{"formula": "YLuZr2O7", "sg": "Imma", "xc": "MACE-MPA-0 (machine-learned potential)", "polycrystalline shear modulus in the Voigt-Reuss-Hill approximation [GPa]": 87.47, "Young's modulus (Voigt–Reuss–Hill average) [GPa]": 223.3}
{"formula": "In2AlNAs2", "sg": "P3m1", "xc": "GGA-PBE", "formation energy per atom [eV/atom]": -0.05}
{"formula": "TlI", "case": "free-standing 2D crystal, in-plane strain: +1%, biaxial", "xc": "HSE06@PBE", "calculated band gap Eg [eV]": 3.38}
{"formula": "PbSiGe2", "sg": "P-4m2", "case": "uniaxial strain ∥ [100]: +1.2%", "xc": "DFT-LDA", "V/N [A^3/atom]": 24.6}
{"formula": "ordered Ta0.2Nb0.8N", "sg": "R-3m", "case": "at 16 GPa", "xc": "GGA-PBE", "density of states within about 0.2 eV of the Fermi energy [states/eV per atom]": 0.431}
{"formula": "ordered Ta0.5Nb0.5Co2", "sg": "F-43m", "xc": "DFT-LDA", "density of states within about 0.2 eV of the Fermi energy [states/eV per atom]": 1.538, "highest spin moment of any atom [Bohr magnetons]": 0.000}
{"formula": "hexagonal Laves phase ScFe2", "case": "under biaxial strain of +2% in the (0001) plane", "xc": "GGA-PBEsol", "magnetic moment per atom [μB/atom]": 0.86, "measured": "ScFe2 (P63/mmc): net moment 0.773 μB/atom (at 4 K, from magnetisation isotherms, on a powder)"}
{"formula": "NiAl2", "sg": "P-3m1", "case": "under biaxial strain of +0.5% in the (0001) plane", "xc": "MS2", "remark": "doubtful", "⟨vF⟩ [10⁵ m/s]": 5.849}
{"formula": "WMoS4", "case": "sheet", "xc": "r²SCAN", "E_vac − E_CBM [eV]": 5.93}
{"formula": "Au2CuSn3", "sg": "P63/mmc", "case": "-0.75% biaxial strain in the (0001) plane", "xc": "GGA-PBEsol", "calculated band gap Eg [eV]": 0.00}
{"formula": "ZrSiTe", "sg": "P4/nmm", "xc": "rev-vdW-DF2", "V/N [A^3/atom]": 22.4, "measured": "volume 21.66 Å³/atom (295 K, diffraction)"}
{"formula": "CaMgNH", "sg": "I41md", "xc": "PBE+D3(BJ)", "polycrystalline shear modulus in the Voigt-Reuss-Hill approximation [GPa]": 58.95, "Young's modulus (Voigt–Reuss–Hill average) [GPa]": 139.2, "C11 [GPa]": 184.1, "C12 [GPa]": 39.37, "C13 [GPa]": 32.44}
{"formula": "Y2ScAlO6", "sg": "P4/mmm", "case": "cell parameters taken from Bi2ScAlO6", "xc": "GGA-PBEsol", "electron band mass [m_e]": 0.50}
{"formula": "ZrTiGe2Si2", "sg": "C2", "case": "under biaxial strain of +3% in the (001) plane", "xc": "r²SCAN", "calculated band gap Eg [eV]": 0.00}
{"formula": "BaCaHf2O6", "sg": "P4/mmm", "xc": "LAK", "remark": "doubtful", "hole conductivity effective mass (directional harmonic mean) [m_e]": 1.305}
{"formula": "ordered PdGe0.5Si0.5", "sg": "P21/m", "xc": "GGA-PBEsol", "V/N [A^3/atom]": 15.2}
{"formula": "Co2NiSi6", "sg": "Immm", "case": "at 8 GPa", "xc": "GGA-PBEsol", "density of states within about 0.2 eV of the Fermi energy [states/eV per atom]": 0.203}
{"formula": "TaNbP2", "sg": "Cm", "case": "+1.6% biaxial strain in the (010) plane", "xc": "GGA-PBEsol", "V/N [A^3/atom]": 15.8}
{"formula": "K6TaNbSe8", "sg": "R3", "xc": "GGA-PBEsol", "hole conductivity effective mass (directional harmonic mean) [m_e]": 1.088}
{"formula": "CuSn2ZnO4", "sg": "I4mm", "xc": "MACE-MPA-0 (machine-learned potential)", "remark": "doubtful: it includes the strain energy of another functional's geometry", "formation energy per atom [eV/atom]": -1.09}
{"formula": "ordered Sc0.6Al0.4N", "sg": "R-3m", "xc": "GGA-PBE", "calculated minimum direct band gap [eV]": 1.291}
{"formula": "Pt2Ni2GeSi3", "sg": "Pm", "case": "under biaxial strain of -1% in the (100) plane", "xc": "GGA-PBE", "V/N [A^3/atom]": 14.0}
{"formula": "Li8GeO6", "sg": "R-3", "case": "cell parameters taken from Li8SnO6", "xc": "GGA-PBEsol", "mean distance to the closest neighbouring atom [angstrom]": 1.952, "avg. NN distance at the Ge site (6 neighbors) [angstrom]": 1.990}
{"formula": "Hf3S4Se2", "sg": "Cm", "xc": "DFT-LDA", "remark": "doubtful: it includes the strain energy of another functional's geometry", "formation energy per atom [eV/atom]": -1.57}
{"formula": "InB3N4", "sg": "Imm2", "xc": "PET-OMat-S+D3(BJ) (machine-learned potential)", "V/N [A^3/atom]": 11.6}
{"formula": "Mg2HgZnSe4", "sg": "Cm", "xc": "GGA-PBEsol", "formation energy per atom [eV/atom]": -0.80}
{"formula": "HfSi2C3", "sg": "I-4m2", "xc": "GGA-PBEsol", "remark": "doubtful: the gap is so narrow that the bands may be inverted", "electron band mass [m_e]": 0.28}
{"formula": "IrCu", "sg": "C2/m", "xc": "GGA-PBEsol", "smallest separation between any iridium atom and another atom [angstrom]": 2.424}
{"formula": "Mg4GeSiO8", "sg": "P3m1", "xc": "WC", "electron band mass [m_e]": 0.41}
{"formula": "BiSb5Te6", "sg": "P3m1", "case": "+1.6% biaxial strain in the (0001) plane", "xc": "PET-OMAD-S+D3(BJ) (machine-learned potential)", "V/N [A^3/atom]": 29.9}
{"formula": "TiNbCSn", "sg": "P3m1", "case": "at 0.5 GPa", "xc": "GGA-PBE", "V/N [A^3/atom]": 18.2}
{"formula": "MoSeTe", "case": "sheet, +2% biaxial strain in its plane", "xc": "GGA-PBE", "remark": "doubtful", "E_vac − E_CBM [eV]": 4.62}